Calculated properties

| formula | space group | case | lab value | theory | remark | volume [Å³/atom] |
|---|---|---|---|---|---|---|
| alpha-silver antimony disulfide | C2/c | +1.5% axial strain in the [001] direction | unstrained AgSbS2 (C2/c): volume = 23.17 Å³/atom (diffraction) | r2SCAN | - | 24.3 |
| ditantalum pentoxide (Ta2O5) | Cmmm | under biaxial strain of +1.2% in the (010) plane | unstrained Ta2O5 (Pmmm): volume = 12.73 Å³/atom (diffraction) | PET-MAD-S 1.6 (machine-learned potential) | - | 14.0 |
| Y2F3Cl3 | P-6m2 | - | - | PET-MAD-S 1.6 (machine-learned potential) | - | 17.0 |
| LaMnCu | Imma | - | - | PBE | not the ground state | 19.2 |
| Ti2Si3C3Sn2 | R3m | - | - | PBEsol | - | 15.3 |
| Ge2Au2Te5 | P3m1 | P3m1 order with 14% unlike pairs | - | PET-MAD-S 1.6 (machine-learned potential) | - | 26.9 |
| Gd3Ir4Cd8 | Fm-3m | - | - | PBE+U | - | 20.9 |
| Sc4Mn7Al | P-3m1 | - | - | r2SCAN | - | 14.1 |
| LiCa2BiTi4O12 | I4/mmm | 4 GPa | - | PET-OMat-S+D3(BJ) (machine-learned potential) | - | 11.3 |
| Al2PSb | R3m | at 6 GPa | - | PET-OMat-S (machine-learned potential) | - | 23.2 |
| Na2S | P63/mmc | - | Na2S (Fm-3m): volume = 23.39 Å³/atom (diffraction) | PBE | - | 21.0 |
| Ti2MoAlC2 | P63mc | 7.5 GPa | - | PET-OMAD-S (machine-learned potential) | - | 11.7 |